[HSE06@PBE] ordered AlP0.5As0.5 (P3m1, No. 156): calculated direct gap Eg,dir = 2.697 eV
[HSE06 hybrid DFT] Ga4SbP3 (P-43m), on the lattice of Al4SbP3: calculated energy gap = 1.1 eV
[DFT (PBE)] BiNaS2 (R-3m, No. 166), uniaxial strain ∥ [11-20]: +3%, transverse dimensions constant: E_strain = 5.577 meV atom⁻¹, uniaxial normal stress (compression negative) = 2.369 GPa
[PET-OMat-S (machine-learned potential)] PdK2As2 (Cmcm, No. 63): enthalpy of formation = -0.5 eV atom⁻¹
[optB88-vdW] ZnPb2F6 (I4/mmm, No. 139), external pressure of 2.5 GPa: volume per atom = 14 Å³/atom
[SCAN] Nb2LiKO6 (R3m, No. 160), under biaxial strain of -1.6% in the (0001) plane (remark: doubtful): reciprocal of the direction-averaged inverse hole effective mass = 1.993 m_e
[DFT-LDA] β-NaFeO2-type MgSiN2, +2.25% shear deformation between [010] and [001]: calculated direct gap Eg,dir = 4.727 eV; vs measured: MgSiN2 (Pna21): smallest direct gap 6.35 eV (film, optical transmittance)
[optB88-vdW] MoSTe (R3m, No. 160) (remark: without LO-TO splitting): highest Γ-point phonon frequency = 396 1/cm
[rSCAN] antifluorite Rh2P: D(E) averaged from about 0.2 eV below to about 0.2 eV above EF = 0.314 states/eV per atom, mean Fermi velocity ⟨vF⟩ = 8.731 10⁵ m/s
[SevenNet-l3i5+D3(BJ) (machine-learned potential)] CdHgSe2 (P-4m2), +1% biaxial strain in the (001) plane (remark: without LO-TO splitting): highest Γ-point phonon frequency = 182 1/cm
[r2SCAN+D3(BJ)-ATM] LiAgO (I4/mmm): calculated energy gap = 1.5 eV
[PBE+D3(BJ)] Mo2WTaSe8 (P-6m2, No. 187), under biaxial strain of -0.5% in the (11-20) plane: length of lattice vector a = 3.306 Å, c-axis length = 25.27 Å, mass density = 8.226 g/cm3, nearest-neighbor distance averaged over all atoms = 2.542 Å, minimum distance from W to its nearest neighbors = 2.538 Å, first-shell W bond distance (max.) = 2.542 Å